## 2H-SiC, (101̄0) facet, hydrogen-terminated film, 21.4 Å thick
HSE06@PBE results
calculated E_g: 3.4 eV
experiment: bulk SiC (2H, P63mc): band gap = 3.2 eV

## 3R-WS2 (space group R3m), sheet, 4 layers
PBE+D3(BJ) results
mean distance to the closest neighbouring atom: 2.408 Å
height difference Δz between the highest and lowest atoms: 21.33 Å
average spacing between neighboring layers: 6.058 Å

## GeSb2Te4 (space group R-3m)
PET-MAD-S 1.6 (machine-learned potential) results
V/N: 30 Å³/atom

## BaSeS (space group Cc)
GGA-PBEsol results
VRH shear modulus G: 12.47 GPa
Young's modulus (Voigt–Reuss–Hill average): 33.69 GPa

## TaC, (001)-oriented slab, thickness ≈ 9 Å
GGA-PBE results
workfunction: 3.3 eV

## Mg3ZnF8 (space group Immm), neutral F vacancy (site 2 of 3), 36-atom cell
GGA-PBEsol results
cell spin magnetic moment: 1 μB
largest atomic spin magnetic moment: 0.254 μB

## tetragonal MgCr₂O₄ (space group I4₁/amd, No. 141), zinc replacing magnesium, 1 in every 4 substituted
PW91+U results
calculated largest spacing between adjacent energy levels near the Fermi level: 2.826 eV
calculated occupied-unoccupied gap: 2.826 eV
experiment: MgCr2O4 (Fd-3m): band gap = 3.47 eV (nanostructure, UV-vis absorbance)

## Cu2InAlO4 (space group R-3m), neutral Al vacancy, 32-atom cell
GGA-PBEsol results
average nearest-neighbor outward relaxation at the defect site: 0.218 Å
largest host-atom relaxation distance: 0.226 Å

## monoclinic SnGe₃SSe₃ (space group Pm, No. 6), neutral selenium vacancy (next to 1 Ge and 2 Sn), 32-atom host supercell, chemical potentials taken from the elemental phases
GGA-PBE results
remark: doubtful: it includes the strain energy of another functional's geometry
ΔE_f: 2.0 eV

## L11 PtAg, (101̄0) facet, 6.5 Å thick film
GGA-PBE results
mean distance to the closest neighbouring atom: 2.743 Å
film thickness measured between the outermost atomic centers: 5.172 Å
shortest nearest-neighbor distance: 2.670 Å

## brizziite (NaSbO₃), (112̄0) facet, 5.3 Å thick film
r²SCAN results
ionisation energy: 7.0 eV

## BiSc₃Se₂Te₃S, two-dimensional structure
HSE results
calculated largest spacing between adjacent energy levels near the Fermi level: 1.594 eV
calculated occupied-unoccupied gap: 1.594 eV